Compound  Symmetry  System  Theory  Remark  Result  experimental value
cubic ScPb2TaO6  -  -  r2SCAN meta-GGA  -  hole eff. mass (directional harmonic avg.) 0.500 m_e  -
HfSSe  -  sheet, -0.5% biaxial strain in its plane  PET-MAD-S 1.6 (machine-learned potential)  without LO-TO splitting  highest optical phonon frequency at Γ 306 1/cm  -
Ta2VC3  Immm  +1.5% biaxial strain in the (100) plane, other dimensions held  rev-vdW-DF2  -  theoretical energy gap 0.00 eV  -
DyNi8As5  Pmmn  -  GGA-PBE  -  cell length a 3.696 Å; length of lattice vector b 11.06 Å; c lattice constant 9.692 Å  -
lead monoselenide (PbSe)  Pm-3m  -  rev-vdW-DF2  -  bulk modulus B_0 52 GPa  PbSe (cubic, Fm-3m): bulk modulus 47.7 GPa (from elastic constants)
AuMnSb  I-4m2  -  SevenNet-0 (machine-learned potential)  doubtful  mean atomic volume 22.5 A^3/atom  AuMnSb (F-43m): volume 21.58 Å³/atom (diffraction)
ordered In0.25Ga0.75Se  P3m1  -  PBE+D3(BJ)  -  formation energy per atom -0.53 eV atom⁻¹  -
Cu6GaPb  Pmm2  -3% uniaxial strain along [100]  optB88-vdW  -  density of states N(E) averaged over approximately E_F ± 0.2 eV 0.294 states/eV per atom; strain energy per atom 4.184 meV/atom; tension-positive uniaxial stress -3.228 GPa  -
Pt2SSe3  -  sheet, +2.4% biaxial strain in its plane  GGA-PBE  -  ⟨d_NN⟩ 2.490 Å; thickness between the outermost atoms 2.596 Å; shortest Pt–neighbor distance in the first coordination shell 2.436 Å; first-shell Pt bond distance (max.) 2.566 Å  -
tellurium (Te)  Pm-3m  -2% uniaxial strain along [110]  GGA-PBEsol  doubtful  strain energy per atom 0.402 meV/atom  -
ordered Na1.5Li1.5As  P3m1  -  PET-MAD-S 1.6 (machine-learned potential)  -  bulk modulus B_0 26 GPa  -
Ba2H3NO6  P-62m  +2.4% biaxial strain in the (0001) plane  HSE06@PBE  -  theoretical minimum direct band gap 4.692 eV  -